MoWS3Se (space group Pm, #6) by HSE06@PBE => calculated smallest valence-to-conduction band gap at the same k-point 2.012 eV
GaIn2P3(100) surface (space group Imm2, #44), t_film = 6.0 Å by HSE06@PBE => calculated smallest valence-to-conduction band gap at the same k-point 1.612 eV
molybdomenite (PbSeO3), ultrathin sheet, 1-layer slab by HSE06@PBE => calculated smallest valence-to-conduction band gap at the same k-point 5.011 eV; vs measured: bulk PbSeO3 (P21/m): band gap = 3.17 eV
ZrTiO4 (space group Pmn21), (100) surface, 5.8 Å film by PBE => calculated smallest valence-to-conduction band gap at the same k-point 4.106 eV; vs measured: bulk ZrTiO4 (alloy, Pbcn): band gap = 3.65 eV (diffuse reflectance at room temperature)
NaCl-type SnSe(001) surface, t_film = 12.0 Å by SCAN => calculated smallest valence-to-conduction band gap at the same k-point 0.675 eV; vs measured: bulk SnSe (orthorhombic, Pnma): smallest direct gap = 1.2 eV (300 K)
ordered CdS0.5Se0.5(11-20) surface (space group P3m1, #156), t_film = 6.4 Å by HSE06+D3(BJ) => calculated smallest valence-to-conduction band gap at the same k-point 2.770 eV
AlAs, (110) slab, around 12 angstroms thick, outermost arsenic swapped out for antimony by WC => calculated smallest valence-to-conduction band gap at the same k-point 0.887 eV
monoclinic SnCu2S3(010) surface, t_film = 11.4 Å by HSE06 => calculated smallest valence-to-conduction band gap at the same k-point 0.972 eV